DFT results

formula; space group; case; method; remark; result; experimental value
cubic BiPtSb(201) slab; P2₁3; -; RPBE; -; surface formation energy 0.54 J m-2; -
cubic Nb₃W; Fm3̄m; -; DFT (r2SCAN); -; "Wulff shape elongation 1; flatness of the crystal's equilibrium form 1; Wulff-averaged surface energy 2.608 J m-2; 5 nm particle formation energy 0.333 eV atom⁻¹; equilibrium morphology sphericity 0.96"; -
AuZn4; I4/m; (231) surface; DFT (r2SCAN); -; workfunction 4.29 eV; -
orthorhombic Bi₂SnSr₂(110) slab; Immm; -; DFT (r2SCAN); -; surface formation energy 0.45 J m-2; -
YZnSn2; P4/nmm; -; DFT (r2SCAN); -; ΔEf -0.48 eV atom⁻¹; -
rhombohedral C₄Hf₃Mo; R3̄m; temperature: 1600; PET-MAD; -; max(αa, αb, αc) − min(αa, αb, αc) for 300–1600 K (MD, universal ML potential) 0.2 ppm/°C; -
defect chalcopyrite Al₂Se₄Zn; -; -; evGW0 from r2SCAN; -; minimum direct band gap (evGW0) 4.05 eV; band gap 3.52 eV (13 K, optical energy gap)
orthorhombic B₄Ir₅Th₂(010) slab; Fmmm; -; RPBE; on the Th2Ir side of (010); dissociative adsorption barrier of gas-phase N₂ (RPBE) 0.00 eV; -
tetragonal Cu₂Ni₅Ta; I4/mmm; -; r2SCAN, harmonic; -; "softest optical mode frequency at the Γ point (r2SCAN, negative for an unstable mode) 131 cm^-1; highest Γ-point phonon frequency without LO-TO splitting (r2SCAN) 271 cm^-1; lowest cell-doubling phonon frequency (r2SCAN, negative if imaginary) 69 cm^-1; largest imaginary phonon frequency (r2SCAN, given as negative, 0 if none) 0 cm^-1; highest lattice vibrational frequency from the r2SCAN meta-GGA 276 cm^-1; mean phonon wavenumber at the r²SCAN level 188 cm^-1"; -
In12Sb(PF6)11F6; P-3m1; -; DFT (r2SCAN); -; "density 3.65 g/cm³; decomposition energy ΔEd (compound minus competing phases) 56 meV atom⁻¹; atomization energy per atom 3.98 eV atom⁻¹"; -
Zr2TiN; Immm; -; the RPA on formation and cohesion (on r2SCAN's orbitals); -; RPA cohesive energy 6.28 eV atom⁻¹; -
tetragonal Mn₂Si₂Tb(105) slab; I4/mmm; -; DFT (r2SCAN); -; workfunction 3.64 eV; -
perovskite GdNiO₃(121) slab; Pnma; -; DFT (r2SCAN); -; surface formation energy 1.39 J m-2; -
XeTe2O2F10; P21/c; -; r2SCAN+rVV10; -; bulk modulus 15 GPa; -
Ca3SbBO3; P63/mmc; (11-28) surface; DFT (r2SCAN); -; VBM depth below vacuum 3.67 eV; -
tetragonal ordered Hg₀.₅Cd₀.₅Te; P4̄m2; F interstitial; r2SCAN+rVV10, against HSE06's band edges; -; "donor ionization energy 0.67 eV; acceptor charge transition level referenced to the VBM 0.05 eV; depth of the defect's deepest level from the nearer band edge 0.05 eV"; -